YPaO4 [I41/amd, no. 141] by AM05 -> calculated minimum vertical band gap 3.092 eV
HfSn2SSe5, sheet, +1% uniaxial strain along a shortest lattice vector, other dimensions held by HSE06@PBE (remark: doubtful) -> ionization potential 6.52 eV
TaAl [P4/mmm, no. 123] by WC -> E_form -0.22 eV per atom [experimental value: TaAl (phase not stated): formation enthalpy = -19.2 kcal/mol (298 K)]
Ag2Y [Fd-3m, no. 227] by PET-OMat-S (machine-learned potential) -> lowest zone-center optical phonon frequency (negative if imaginary) 42.55 1/cm
Cs3MnBr5 [I4/mcm, no. 140] by DFT (LDA) -> volume 35.6 Å^3/atom [experimental value: volume = 39.83 Å³/atom (diffraction)]
NiAl [R-3m], started as C2/m by MEAM (force field) -> volume 12.8 Å^3/atom [experimental value: NiAl (Pm-3m): volume = 11.96 Å³/atom (diffraction)]
RbZn2BO3Cl2 [R32, no. 155] by DFT-r2SCAN -> volume 21.7 Å^3/atom
Ga6AlInP8 [Pm, no. 6] by PBE+D3(BJ) -> calculated electronic band gap 1.28 eV
Ba2ZrPbO6 [P4/mmm, no. 123], +1.5% strain applied along the [001] axis by DFT-PBEsol -> volume 15.2 Å^3/atom
WSSe [R3m, no. 160] by PBE+D3(BJ) -> Voigt–Reuss–Hill shear modulus 47.24 GPa, Young's modulus E in the Hill approximation 113.2 GPa, elastic tensor component C11 228.4 GPa, elastic tensor component C12 45.63 GPa, elastic tensor component C13 16.40 GPa
ZrNb2CN2 [P3m1, no. 156] by AM05 -> DOS within ~0.2 eV of E_F 0.438 states/eV per atom
Mn2AlNbS6 [R3, no. 146] by PET-OMat-S (machine-learned potential) -> lowest zone-center optical phonon frequency (negative if imaginary) 50.23 1/cm
cubic strontium titanate [Pm-3m, no. 221], +1.5% strain applied along the [111] axis by DFT-PBEsol -> volume 11.9 Å^3/atom [experimental value: unstrained SrTiO3 (Pm-3m): volume = 11.91 Å³/atom (diffraction)]
Mg2ScNbO6 [P4/mmm, no. 123] by MACE-MPA-0 (machine-learned potential) -> E_form -2.51 eV per atom
VTaC2 [P-6], at 15 GPa by PET-MAD-S 1.6 (machine-learned potential) (remark: doubtful: it relaxed to a cell whose proportions differ from the given one's by over 8%) -> volume 10.3 Å^3/atom
Sn2GeSi5 [P3m1, no. 156] by DFT-PBE (remark: doubtful: it includes the strain energy of another functional's geometry) -> E_form 0.14 eV per atom
BeZnO2 [P3m1] by WC -> calculated electronic band gap 2.08 eV
LuBiAl2O6 [R3, no. 146] by mBJ -> electron effective mass 0.50 m0
GeTiO3 [Amm2] by MACE-MPA-0 (machine-learned potential) (remark: without LO-TO splitting) -> ω_max(Γ) 621 1/cm
Ga8Se7S [Pm, no. 6] by r2SCAN+D3(BJ) -> E_form -0.69 eV per atom
In3GaP3Sb [Pm, no. 6], -1% strain applied along the [010] axis by DFT-PBE -> calculated electronic band gap 0.00 eV
Y2Sc3GaN6 [P3m1, no. 156] by SevenNet-l3i5 (machine-learned potential) -> Voigt–Reuss–Hill shear modulus 99.07 GPa, Young's modulus E in the Hill approximation 251.4 GPa, elastic tensor component C11 316.9 GPa, elastic tensor component C12 122.0 GPa, elastic tensor component C13 100.9 GPa, elastic tensor component C33 350.6 GPa
tolbachite (copper(II) chloride) by vdW-DF2 (remark: doubtful; without LO-TO splitting) -> ω_max(Γ) 253 1/cm
MgHgSe2 [R3m], -0.8% biaxial strain in the (0001) plane by DFT-PBE -> strain energy E_s 0.911 meV per atom, average of the two in-plane principal stresses (tension taken as positive) -0.632 GPa
Sc2CS [R3m, no. 160], constrained to the In2CS lattice by DFT-PBEsol (remark: without LO-TO splitting) -> ω_max(Γ) 635 1/cm
W4Se7Te [Pm], +1.6% biaxial strain in the (001) plane by r2SCAN+D3(BJ) -> strain energy E_s 7.309 meV per atom, average of the two in-plane principal stresses (tension taken as positive) 3.439 GPa
Co3Pt2Ni2 [I4/mmm, no. 139] by DFT-PBEsol -> calculated electronic band gap 0.00 eV
TaWMoN3 [R3, no. 146], +1.5% (0001) biaxial strain by DFT-r2SCAN -> strain energy E_s 9.640 meV per atom, average of the two in-plane principal stresses (tension taken as positive) 9.881 GPa
InGaAsSb [P3m1], -2.4% biaxial strain in the (0001) plane by DFT-PBE -> DOS within ~0.2 eV of E_F 0.144 states/eV per atom, strain energy E_s 10.66 meV per atom, average of the two in-plane principal stresses (tension taken as positive) -2.361 GPa
Ba2Mn2Sb2O [P63/mmc, no. 194], +2% (0001) biaxial strain by DFT-PBEsol -> volume 26.8 Å^3/atom [experimental value: unstrained Ba2Mn2Sb2O (P63/mmc): volume = 27.50 Å³/atom (diffraction)]
Al2InGaO6 [R3, no. 146], +0.8% strain applied along the [11-20] axis by DFT-PBEsol -> volume 9.7 Å^3/atom
HgZnTe2 [R-3m, no. 166] by DFT-r2SCAN -> volume 25.9 Å^3/atom